{"compound": "Zr₄NiCu", "space_group": "P4/mmm", "method": "PBEsol", "atomic volume [Å^3/atom]": 18}
{"compound": "SrMgZn₂Si₂", "space_group": "P-3m1", "method": "BEEF-vdW", "atomic volume [Å^3/atom]": 21}
{"compound": "KNa₄I₅", "space_group": "R-3m", "method": "AM05", "atomic volume [Å^3/atom]": 37}
{"compound": "La5C", "space_group": "R-3m", "method": "optPBE-vdW", "atomic volume [Å^3/atom]": 33}
{"compound": "La2O3", "space_group": "R-3c", "method": "r2SCAN", "atomic volume [Å^3/atom]": 18, "experimental value": "La2O3 (Ia-3): volume = 18.62 Å³/atom (diffraction)"}
{"compound": "SrAgIn₂Sn", "space_group": "I4mm", "method": "SevenNet-0 (machine-learned potential)", "atomic volume [Å^3/atom]": 28}
{"compound": "IrPtGe", "space_group": "P-62m", "method": "SevenNet-l3i5 (machine-learned potential)", "atomic volume [Å^3/atom]": 15}
{"compound": "Zr3CoNi2Zn3", "space_group": "P-62m", "method": "HSE06", "atomic volume [Å^3/atom]": 16}